InYBa₂Se₅ [Cmc2₁], (001) in-plane biaxial strain of +4.5% by optB88-vdW → calculated E_g 0.9 eV [measured: unstrained InYBa2Se5 (Cmc21): band gap = 2.31 eV (powder, diffuse reflectance)]